calcium fluoride (Fm-3m), substitutional Se on the F site, 1/16 substitution | PBE0 | net spin moment of the cell 1 μB | largest spin moment on one atom 0.523 μB
WSiC2 (R3m), (11-20) surface, film 7.8 angstroms in thickness | DFT-PBEsol | work function 4.70 eV
bct Si (I4/mmm) | DFT (r2SCAN) | volume 21.3 Å³ per atom [experiment: Si (Fd-3m): volume 20.02 Å³/atom (diffraction)]
Mg2Sc2AlGaO8 (Pm) | rSCAN (remark: doubtful: it includes the strain energy of another functional's geometry) | energy of mixing from MgScGaO4 and MgScAlO4 in the R3m structure -0.633 meV/atom
ordered Si0.5Ge0.5C7 (Imm2) | DFT-PBE | hole mass (harmonic mean over directions) 0.534 m_e | energy of mixing from SiC7 and GeC7 in the Amm2 structure 2.008 meV/atom
Au9HgSn2 (C2), (100) surface, film 8.7 angstroms in thickness | DFT (r2SCAN) | work function 4.56 eV
ZnTlGaO4 (R3m), (11-20) surface, film 8.5 angstroms in thickness | DFT-PBEsol | surface energy 0.89 J/m²
δ-gallium selenide, two-dimensional (2D) nanosheet, thickness 1 layer | PET-OMAD-S+D3(BJ) (machine-learned potential) | energy of formation -0.43 eV per atom